{"formula": "tetragonal WRuN (100) surface", "sg": "#129", "case": "7.0 Å thick film", "xc": "r2SCAN+rVV10", "surface energy [J/m2]": 3.22}
{"formula": "triclinic ordered Sb₂Se₁.₅Te₁.₅", "sg": "#1", "case": "neutral Vac_Sb defect (site 2 of 4), relative to the pure elements, supercell of 30 atoms", "xc": "PBE+D3(BJ)", "remark": "doubtful", "formation energy [eV]": 1.44}
{"formula": "Ag2Se", "sg": "Cmcm", "case": "(010) surface, 11.6 Å film", "xc": "DFT (PBE)", "electron affinity [eV]": 4.24}
{"formula": "theta-Al2O3", "sg": "C2/m", "case": "(001) surface, 16.4 Å film", "xc": "DFT-LDA", "remark": "doubtful: it includes the strain energy of another functional's geometry", "surface energy [J/m2]": 2.18, "lab value": "Al2O3 (phase not stated): mean surface energy 0.905 J/m² (face)"}
{"formula": "monoclinic ordered PtS₀.₂₅SeTe₀.₇₅", "sg": "#6", "xc": "DFT-LDA", "density of states within about 0.4 eV of the Fermi level [states/eV per atom]": 0.513}
{"formula": "tetragonal Hf₂N₂O (101) surface", "sg": "#139", "case": "7.4 Å thick film", "xc": "DFT (PBEsol)", "electron affinity [eV]": 2.43}
{"formula": "hexagonal TaNb₂N₃ (11-20) surface", "sg": "#187", "case": "5.9 Å thick film", "xc": "DFT (PBEsol)", "work function [eV]": 4.20}
{"formula": "TlInN2", "sg": "P3m1", "case": "neutral In-on-Tl antisite (site 2 of 2), 32-atom cell", "xc": "DFT (PBEsol)", "calculated gap between filled and empty levels [eV]": 0.000}
{"formula": "marcasite-type iron diselenide (100) surface", "case": "7.0 Å thick film", "xc": "DFT-LDA", "remark": "doubtful", "calculated band gap [eV]": 0.00, "lab value": "bulk FeSe2 (orthorhombic, Pnnm): band gap 1.0 eV"}
{"formula": "tetragonal FeCoTe₂", "sg": "#115", "xc": "rev-vdW-DF2", "formation energy [eV/atom]": -0.05}
{"formula": "trigonal AuCuSn₂ (11-20) surface", "sg": "#164", "case": "4.3 Å thick film", "xc": "DFT (PBEsol)", "work function [eV]": 4.48}
{"formula": "orthorhombic Ta₂NbGe₆", "sg": "#21", "case": "vanadium-for-Ta substitution, 1 out of 8", "xc": "SevenNet-l3i5 (machine-learned potential)", "substitution energy [eV]": 0.47}
{"formula": "tetragonal Fe₂CoNi", "sg": "#139", "xc": "SevenNet-l3i5 (machine-learned potential)", "lowest optical phonon at the zone centre (negative if imaginary) [cm⁻¹]": 151.2}
{"formula": "Cd", "sg": "Fm-3m", "case": "(001) surface, 9.0 Å film", "xc": "revPBE+D3(BJ)", "calculated band gap [eV]": 0.00, "lab value": "bulk Cd (P63/mmc): band gap 0 eV (a metal, no gap)"}
{"formula": "MgCd2O3", "sg": "P3m1", "xc": "DFT (PBE)", "calculated smallest direct gap [eV]": 0.323}
{"formula": "rhombohedral TiNbC₂ (10-10) surface", "sg": "#166", "case": "3.6 Å thick film", "xc": "DFT (PBE)", "density of states within about 0.2 eV of the Fermi level [states/eV per atom]": 0.382}